When Ta2Zn3Al in R-3m is calculated with r2SCAN meta-GGA, the magnetic moment per atom is 0.00 μB per atom. We ran DFT (PBE) on Rh2FeSn in I4/mmm and found that its maximum local magnetic moment is 3.16 Bohr magnetons, its saturation magnetisation μ_0M_s is 0.75 T, its magnitude of the spin polarisation of the Fermi-level density of states is 49 % and its lowest energy among non-FM spin configurations, referenced to FM is 59 meV per magnetic atom. When it is measured, the saturation moment per atom is 0.925 μB (tetragonally distorted Heusler, 4.2 K). When ScRh3C in Pm-3m is calculated with r2SCAN meta-GGA, the modulus of rigidity (G) is 95 GPa and the elastic modulus is 250 GPa. We ran r2SCAN meta-GGA on RuRhPt in I4mm and found that its magnetic moment per atom is 0.00 μB per atom. We ran r2SCAN meta-GGA on NiTi2S4 in C2/m and found that its enthalpy of formation is -1.33 eV atom⁻¹. We ran r2SCAN meta-GGA on Y2Tl3Pb3 in Pmmm and found that its volume is 27.6 Å3/atom. When Cs2AuAs in Fm-3m is calculated with DFT (PBE), the maximum local magnetic moment is 1.47 Bohr magnetons, the saturation magnetisation μ_0M_s is 0.14 T, the magnitude of the spin polarisation of the Fermi-level density of states is 100 % and the lowest energy among non-FM spin configurations, referenced to FM is 23 meV per magnetic atom. We ran r2SCAN meta-GGA on NaBa11Nd6Zn36 in Imm2 and found that its volume is 24.9 Å3/atom. When perovskite CaCrO3 is calculated with r2SCAN+U, the maximum local magnetic moment is 1.63 Bohr magnetons, the saturation magnetisation μ_0M_s is 0.00 T and the lowest energy among non-FM spin configurations, referenced to FM is -16 meV per magnetic atom. When it is measured, the ordered moment is 1.2 μB (perovskite, for Cr, quoted experimental value). We ran HSEsol on RaBaCd4As4 in P4/mmm and found that its volume is 26.0 Å3/atom. When NaCo4O8 in I4/m is calculated with r2SCAN meta-GGA, the enthalpy of formation is -1.32 eV atom⁻¹. When KNa2NbO4 in Pc is calculated with r2SCAN meta-GGA, the volume is 17.6 Å3/atom.